DFT results

Formula  Symmetry  Case  Method  Remark  Result  experiment
orthorhombic NbW3Se8  Pmm2, No. 25  -  r²SCAN+D3(BJ)  -  unit cell dimension a 3.339 angstrom; lattice parameter b 12.93 angstrom; unit-cell parameter c 5.786 angstrom  -
B1 ZnO  -  -  PBE  -  unit cell dimension a 4.339 angstrom; mass per unit volume 6.619 g cm⁻³; ⟨dNN⟩ 2.169 angstrom; average bond length from Zn to its 6 closest atoms 2.169 angstrom  a = 4.275 Å (rocksalt, high-pressure phase, zero-pressure cell, X-ray diffraction), density 6.91 g/cm³ (rock salt)
tetragonal ordered Hf0.5Zr0.5GeO4  I-4, No. 82  -  PBEsol  -  unit cell dimension a 4.860 angstrom; unit-cell parameter c 10.51 angstrom  -
cubic ordered InSb0.25P0.75  P-43m, No. 215  -  PBEsol  -  unit cell dimension a 6.041 angstrom  -
orthorhombic Ag2S  Cmcm, No. 63  S-site N, biaxial ε∥ = -2.4% on (001), doping level 1/8  PBEsol  -  unit cell dimension a 4.540 angstrom; lattice parameter b 6.779 angstrom; unit-cell parameter c 7.379 angstrom; mean distance between the dopant and its 5 nearest neighbours 2.130 angstrom; relative change in mean atomic volume -1.618 %  -
tetragonal TiSi3C4  P-4m2, No. 115  Ti-site Sc, 1 in every 4 substituted  PBEsol  -  unit cell dimension a 3.134 angstrom; unit-cell parameter c 9.095 angstrom; mean distance between the dopant and its 4 nearest neighbours 2.148 angstrom; relative change in mean atomic volume 1.240 %  -
orthorhombic Ba2OI2  Ibam, No. 72  -  PBE  -  unit cell dimension a 7.740 angstrom; lattice parameter b 14.03 angstrom; unit-cell parameter c 6.841 angstrom  a = 7.472 Å (single crystal, 173 K, single-crystal X-ray diffraction, on the paper's own axes)
rhombohedral ordered In0.5Ga0.5As0.25Sb0.75  R3m, No. 160  In-site Si (site 2 of 2), 1 in every 8 substituted  r²SCAN  -  unit cell dimension a 4.409 angstrom; unit-cell parameter c 43.06 angstrom; mean distance between the dopant and its 4 nearest neighbours 2.633 angstrom; relative change in mean atomic volume -0.906 %  -
RuCoAl2  Fm-3m  Cu substituting for Ru, 1 in 8  PBE  -  unit cell dimension a 5.866 angstrom; mean distance between the dopant and its 8 nearest neighbours 2.572 angstrom; relative change in mean atomic volume -0.211 %  -
cubic ordered Ge0.25Si0.75C  P-43m, No. 215  -  PBEsol  -  unit cell dimension a 4.420 angstrom; mass per unit volume 3.942 g cm⁻³; ⟨dNN⟩ 1.905 angstrom; average bond length from Ge to its 4 closest atoms 1.968 angstrom  -
ThRhSi3  I4mm  -  r²SCAN  -  unit cell dimension a 4.261 angstrom; unit-cell parameter c 9.665 angstrom; mass per unit volume 7.931 g cm⁻³; ⟨dNN⟩ 2.522 angstrom; smallest interatomic separation 2.370 angstrom  -
In3Al2P4As  Cm  Hg substituting for In (site 2 of 3), 1 in 9  PBEsol  -  unit cell dimension a 13.46 angstrom; lattice parameter b 4.030 angstrom; unit-cell parameter c 9.957 angstrom; mean distance between the dopant and its 4 nearest neighbours 2.544 angstrom; relative change in mean atomic volume -0.198 %  -
BiSbSe3  -  Se-site I (next to 3 Sb) in a sheet, 1 in every 21 substituted  PBEsol  -  unit cell dimension a 4.102 angstrom; vertical height h between the lowest and highest atoms 7.206 angstrom; mean distance between the dopant and its 3 nearest neighbours 3.188 angstrom; areal strain based on area per atom 2.265 %  -
tetragonal Pt2Si  -  Si-site Zn, 1 in every 8 substituted  PBE  doubtful: the cell's symmetry or starting geometry may have kept it from a lower structure  unit cell dimension a 4.062 angstrom; unit-cell parameter c 5.745 angstrom; mean distance between the dopant and its 8 nearest neighbours 2.547 angstrom; relative change in mean atomic volume 0.086 %  -
hexagonal NbWS2Se2  P-6m2, No. 187  W-site Sb, dopant: Sb, 25%  PBE+D3(BJ)  -  unit cell dimension a 3.369 angstrom; unit-cell parameter c 12.11 angstrom; mean distance between the dopant and its 6 nearest neighbours 2.697 angstrom; relative change in mean atomic volume 3.490 %  -
tetragonal Ge3C  P-4m2, No. 115  C-site P, 1 in every 8 substituted  PBEsol  -  unit cell dimension a 3.688 angstrom; unit-cell parameter c 10.28 angstrom; mean distance between the dopant and its 4 nearest neighbours 2.383 angstrom; relative change in mean atomic volume 3.628 %  -